| formula | symmetry | system | measured | method | remark | result |
|---|---|---|---|---|---|---|
| BaVTeO₆ | #163 | - | - | r2SCAN meta-GGA | - | shear modulus 41 GPa; Young's modulus 108 GPa |
| Co2FeSi | Fm-3m | - | - | r2SCAN meta-GGA | - | shear modulus 124 GPa; Young's modulus 315 GPa |
| cubic spinel CdIn₂O₄ | - | - | - | HSE06 hybrid DFT | - | computed least direct gap 2.65 eV; computed band gap with spin-orbit coupling 2.57 eV |
| La4Ir | I41/amd | - | - | DFT (PBEsol) | - | density 7.54 g/cm³; energy above competing phases 38 meV/atom; states at Fermi level 1.25 per eV per atom |
| SrCu₂GeS₄ | #121 | - | - | r2SCAN+rVV10 | - | magnetic moment 0.00 μB per atom |
| SnW₂O₈ | #13 | - | - | HSE06 hybrid DFT | - | formation energy -1.92 eV per atom |
| LiHfGe | #129 | - | - | r2SCAN meta-GGA | - | shear modulus 59 GPa; Young's modulus 144 GPa |
| YSbSe₃ | #11 | - | - | HSE06+D3 | - | computed band gap 1.24 eV |
| WRh₃ | #194 | - | - | r2SCAN meta-GGA | - | density 14.56 g/cm³; energy above competing phases -47 meV/atom; cohesive energy 6.35 eV/atom; states at Fermi level 0.77 per eV per atom |
| Cu₁₆Ga₁₅MoSe₂₄S₈ | #1 | - | - | r2SCAN meta-GGA | - | volume 21.0 Å³ per atom |
| TaW8 | I4/mmm | (301) surface | - | r2SCAN+rVV10 | - | work function 4.89 eV |
| NiSn₁₅Te₁₆ | #160 | - | - | r2SCAN+rVV10 | - | bulk modulus 34 GPa |
| Mg3ZnTe4 | P-43m | - | - | r2SCAN+rVV10 | - | density 4.20 g/cm³; energy above competing phases 15 meV/atom; cohesive energy 3.03 eV/atom |
| Ac2O3 | P-3m1 | - | - | r2SCAN, of the electrons alone, at long wavelengths | - | refractive index 2.046; birefringence 0.011 |
| CaAl₂P₂ | #194 | - | - | the study of doping limits (r2SCAN, against HSE06's band edges) | - | n-type doping limit below the conduction-band bottom -0.128 eV; p-type doping limit above the valence-band top -0.73 eV |
| Fe₅Ge₂ | #166 | - | - | r2SCAN meta-GGA | - | mean energy of a set of vacancies -0.59 eV |
| BaCr₂O₄ | #59 | - | - | r2SCAN+U | - | magnetic moment 0.00 μB per atom |
| popovite (Cu₅O₂(AsO₄)₂) | - | - | - | HSE06 hybrid DFT | - | computed band gap 3.29 eV |
| TaGe | #198 | S at an interstitial site (Sᵢ) | - | r2SCAN meta-GGA | - | binding energy of one added S atom -2.75 eV; volume that one added S atom takes up 16.9 Å³; change of the cell's net moment with one S atom added 0.00 μB |
| NaCl-type YBi(100) surface | - | - | - | DFT (PBEsol) | - | surface energy 0.58 J/m² |
| PrCuGe2 | Cmcm | - | - | r2SCAN+rVV10 | - | density 7.52 g/cm³; energy above competing phases -3 meV/atom; states at Fermi level 0.21 per eV per atom |
| Sc₂Pd₂In | #136 | - | - | r2SCAN meta-GGA | - | bulk modulus 108 GPa |
| FeAl3Si2 | Pbcn | (100) surface, no spin | - | r2SCAN meta-GGA | - | surface energy 1.42 J/m² |
| Mg₂SnSiAs₄ | #82 | - | - | G0W0@r2SCAN (with r2SCAN's spin-orbit coupling added) | - | computed least direct gap by G0W0 with spin-orbit coupling 2.05 eV; computed excess of the least direct gap over the band gap by G0W0 with spin-orbit coupling 0.00 eV |
| MgCd₃Te₄ | #215 | - | - | r2SCAN+rVV10 | - | volume 34.3 Å³ per atom |
| trirutile Al₂TeO₆ | - | - | - | r2SCAN, for its lowest face | - | surface energy 1.52 J/m²; ionisation energy of the face 7.43 eV |
| Mg₁₅Hf₄₈InN₁₆ | #42 | - | - | r2SCAN meta-GGA | - | density 10.84 g/cm³; energy above competing phases 93 meV/atom; cohesive energy 5.88 eV/atom; states at Fermi level 0.54 per eV per atom |
| 1T-PtS₂ | - | - | band gap = 0.7 eV (powder, quoted from Hulliger), density = 7.66 g/cm³ (hexagonal, powder) | r2SCANh | - | computed least direct gap 2.05 eV; computed band gap with spin-orbit coupling 1.94 eV; density 6.94 g/cm³; energy above competing phases -60 meV/atom |
| MgHgS₂(001) surface | #115 | alternative slab cut | - | r2SCAN+rVV10 | may be polar | surface energy 1.70 J/m² |
| NbWS₄ | #59 | - | - | r2SCAN+rVV10 | - | exfoliation energy 24.6 meV/Å²; exfoliation energy without the dispersion term 5.29 meV/Å² |
| Zr₂CoCuSn₂(100) surface | #122 | - | - | r2SCAN meta-GGA | on (100), next to Co | barrier to splitting adsorbed CH4 in r2SCAN 0.34 eV; transition-state energy for splitting CH4 in r2SCAN -0.07 eV |
| CoIn2 | Fddd | (011) surface | - | r2SCAN meta-GGA | on (011), O next to In, H to Co | barrier to splitting adsorbed H2O in r2SCAN 0.90 eV; barrier to splitting gaseous H2O in r2SCAN 0.62 eV; energy of H2O's fragments side by side in r2SCAN -0.30 eV; transition-state energy for splitting H2O in r2SCAN 0.622 eV |